According to GGA-PBEsol, GaFeLa₃S₇ in P6₃ (ferromagnetic order) (remark: doubtful: the run may have ended in a false, metastable or unconverged electronic or spin state) has a net spin moment of 0.00 μB/atom.
According to r2SCAN+SOC, Eu2STe in Pmc21 has a net spin moment of 3.49 μB/atom.
As measured, unstrained Fe0.5Ni0.5 (alloy, Fm-3m) has a saturation moment per atom of 1.69 μB (experimental value quoted from Swartzendruber et al.). At the r²SCAN level, L10 FeNi in P4/mmm (uniaxial [100] strain of +3%, laterally clamped) (remark: not the ground state) shows a net spin moment of 0.06 μB/atom.
According to HSE06, Nb₂CuO₆ in P4₂/mnm has a net spin moment of 0.11 μB/atom.
According to SCAN+rVV10, InAl₂GaCo₃ in C2/m ((001) in-plane biaxial strain of -4.5%) has a net spin moment of 0.17 μB/atom.
At the r²SCAN level, Fe₄Ge in I4/m (uud state) shows a net spin moment of 0.62 μB/atom.
According to SCAN+rVV10, Ga₂AgCo₄Fe in P4/mmm has a net spin moment of 0.94 μB/atom.
At the GGA-PBEsol level, CuCo₇ in Fm3̄m shows a net spin moment of 1.36 μB/atom.
According to GGA-PBEsol, MoGeO4 in P-421m has a net spin moment of 0.23 μB/atom.
At the OFR2 level, CaLa2RhO6 in R-3 (-2.25% biaxial strain in the (0001) plane, other dimensions held) shows a net spin moment of 0.10 μB/atom.
At the HSE06 level, BiMn₂Na₃O₆ in C2 shows a net spin moment of 0.00 μB/atom.
At the N12 level, CuDy₂O₄ in I4/mmm shows a net spin moment of 1.44 μB/atom.
At the GGA-PBEsol level, Mn₂RuV in P4/mmm (remark: not the ground state) shows a net spin moment of 0.72 μB/atom.
According to mBEEF, NiMn₄C₂As in P6̄m2 ((112̄0) in-plane biaxial strain of -0.8%) has a net spin moment of 1.22 μB/atom.
At the PBE+U level, Mn₂Na₂CsF₇ in I4/mmm shows a net spin moment of 0.00 μB/atom.
According to SCAN, SnAuCo₂ in P4/mmm has a net spin moment of 0.71 μB/atom.
According to AM05, IrZrSr₂O₆ in C2/m has a net spin moment of 0.07 μB/atom.
At the GGA-PBEsol level, VTi₂HfO₈ in C222 ((100) in-plane biaxial strain of +0.8%) shows a net spin moment of 0.08 μB/atom.
According to HSE06, LaFe7O12 in Im-3 has a net spin moment of 0.65 μB/atom.
According to LDA, MgCrF5 in C2/c (spins parallel) has a net spin moment of 0.43 μB/atom.
At the GGA-PBEsol level, V₃TaTi₂C₄ in P3̄m1 (P = 16 GPa) shows a net spin moment of 0.14 μB/atom.
At the PBE+U level, CdV₄O₁₀ in C2/m shows a net spin moment of 0.13 μB/atom.
At the GGA-PBEsol level, Ni₇PdPtMn₃ in Pmmm shows a net spin moment of 1.20 μB/atom.
According to r²SCAN, Pt₆MnCr in P4/mmm ((110) in-plane biaxial strain of -2%) has a net spin moment of 0.94 μB/atom.